{"formula": "SnGeSi₂O₈", "sg": "Pm", "case": "-1.5% biaxial strain in the (001) plane", "xc": "HSE06@PBE", "calculated smallest direct gap [eV]": 4.441}
{"formula": "CoCu₂Al₃", "sg": "Fmm2", "xc": "DFT (PBEsol)", "D(E) averaged from about 0.2 eV below to about 0.2 eV above E_F [states/eV per atom]": 0.494}
{"formula": "SnZnO2", "sg": "R3m", "xc": "MACE-MPA-0 (machine-learned potential)", "lowest Γ-point phonon frequency excluding acoustic modes (imaginary reported as negative) [cm^-1]": 45.99}
{"formula": "YFe3GaBi", "sg": "P-6m2", "xc": "SevenNet-l3i5 (machine-learned potential)", "remark": "not the ground state", "Hill shear modulus [GPa]": 25.25, "VRH Young's modulus [GPa]": 68.60, "elastic modulus C11 [GPa]": 104.6, "elastic modulus C12 [GPa]": 72.23, "elastic modulus C13 [GPa]": 48.26, "elastic modulus C33 [GPa]": 189.8}
{"formula": "Zr₂HfSe₆", "sg": "P3̄m1", "xc": "DFT (PBE)", "remark": "doubtful", "D(E) averaged from about 0.2 eV below to about 0.2 eV above E_F [states/eV per atom]": 0.392}
{"formula": "B3 beryllium monosulfide", "xc": "DFT (r2SCAN)", "average volume per atom [A^3/atom]": 15}
{"formula": "ordered HgS₀.₅Se₀.₅", "sg": "Cm", "case": "+2.4% biaxial strain in the (010) plane", "xc": "PET-OMAD-S (machine-learned potential)", "average volume per atom [A^3/atom]": 28}
{"formula": "CdCu₂", "sg": "I4/mmm", "xc": "DFT (r2SCAN)", "mass density [g cm⁻³]": 9.252, "mean distance to the closest neighbouring atom [angstrom]": 2.564, "cell parameter a [angstrom]": 3.046, "c [angstrom]": 9.264, "avg. NN distance at the Cd site (14 neighbors) [angstrom]": 2.860, "experimental value": "CdCu2 (P63/mmc): density 9.01 g/cm³"}
{"formula": "HfZrNb₂N₄", "sg": "Pmm2", "xc": "DFT (PBEsol)", "E_form [eV per atom]": -1.6}
{"formula": "TiHf₂NbO₈", "sg": "P2", "xc": "RPBE", "calculated bandgap energy [eV]": 0.0}
{"formula": "ScCuCo₂S₄", "sg": "P4/mmm", "xc": "DFT (PBEsol)", "remark": "doubtful: it includes the strain energy of another functional's geometry", "E_form [eV per atom]": -0.5}
{"formula": "TiNbSi₂", "sg": "Immm", "xc": "DFT (PBEsol)", "E_form [eV per atom]": -0.5}
{"formula": "TiCoBi", "sg": "F4̄3m", "xc": "DFT (r2SCAN)", "lowest Γ-point phonon frequency excluding acoustic modes (imaginary reported as negative) [cm^-1]": 205.1}
{"formula": "YAlN₂", "sg": "R3m", "xc": "PET-OMat-S (machine-learned potential)", "remark": "without LO-TO splitting", "highest-frequency Γ mode without LO–TO splitting [cm^-1]": 690}
{"formula": "wolframite-type zinc tungsten oxide", "xc": "DFT (LDA)", "average volume per atom [A^3/atom]": 11, "experimental value": "volume 11.07 Å³/atom (293 K, diffraction)"}
{"formula": "B1 indium mononitride", "xc": "DFT (LDA)", "Hill shear modulus [GPa]": 112.4, "VRH Young's modulus [GPa]": 279.9, "elastic modulus C11 [GPa]": 306.7, "elastic modulus C12 [GPa]": 121.7, "elastic modulus C44 [GPa]": 128.0}